{"compound": "rhombohedral bismuth ferrite", "space_group": "R3c", "system": "at 2.5 GPa", "method": "DFT-HSE06", "calculated band gap [eV]": 3.34}
{"compound": "nonacobalt octasulfide (Co₉S₈)", "space_group": "Fm3̄m", "system": "-3% uniaxial strain along [001], other dimensions held", "method": "DFT-PBEsol", "calculated band gap [eV]": 0.00, "observed": "unstrained Co9S8 (Fm-3m): band gap 0 eV (metallic, no gap)"}
{"compound": "Pb₂LiO₆I", "space_group": "Fm3̄m", "method": "HSE06@PBE", "calculated band gap [eV]": 3.96}
{"compound": "PbCdO₂", "space_group": "P4mm", "method": "GW (G0W0@PBE)", "calculated band gap [eV]": 2.33}
{"compound": "titanium dioxide (TiO₂)", "space_group": "P4₂/nmc", "method": "GW (G0W0@PBE)", "calculated band gap [eV]": 3.80, "observed": "TiO2 (phase not stated): band gap 3.0 eV (bulk)"}
{"compound": "tetragonal zircon bismuth vanadate", "system": "+2.4% uniaxial strain along [110]", "method": "WC", "calculated band gap [eV]": 2.59}
{"compound": "ordered CdS₀.₇₅Te₀.₂₅", "space_group": "R3̄m", "method": "DFT-r2SCAN", "calculated band gap [eV]": 0.00}
{"compound": "AgMg₂Li", "space_group": "Fm3̄m", "method": "r2SCAN+D4", "calculated band gap [eV]": 0.00}
{"compound": "ZnMgSSe", "space_group": "P3m1", "system": "+2.4% biaxial strain in the (0001) plane", "method": "GW (G0W0@PBE)", "calculated band gap [eV]": 3.18}
{"compound": "palladium disulfide (PdS₂)", "space_group": "Pa3̄", "system": "on the lattice of PdSe2", "method": "HSEsol", "calculated band gap [eV]": 0.00, "observed": "unstrained PdS2 (Pbca): band gap 0.8 eV (powder, upper end of quoted experimental range 0.7-0.8 eV)"}
{"compound": "Zr₃Si₅C₈", "space_group": "P4̄", "method": "HSE06@PBE", "calculated band gap [eV]": 1.16}
{"compound": "ZnTi₄SiC₂", "space_group": "P6̄m2", "method": "DFT (LDA)", "calculated band gap [eV]": 0.00}